Q: What does r²SCAN give for the Zr4TaAl3 (411) surface (space group I4/mcm, tetragonal) (remark: on (411), O next to Al and Zr, H to Ta and Zr)?
A: The r2SCAN dissociative adsorption energy of H2O (adjacent fragments) is -3.02 eV.

Task: estimate the r²SCAN result for the Mn6Zn2CN (201) surface (space group P4/mmm, tetragonal).
Answer: specific surface energy 1.66 J/m2

Q: What does r²SCAN give for Zr3Pd4Bi4 (space group I-42m, tetragonal)?
A: The bulk modulus is 100 GPa.

Task: estimate the r2SCAN+rVV10 result for Gd2C (space group R-3m, rhombohedral).
Answer: magnetic moment per atom 5.18 μ_B/atom
Experimentally, it has a saturation moment per atom of 5.2 μB (anti-CdCl2-type layered rhombohedral, single crystal, 2 K, vibrating sample magnetometry).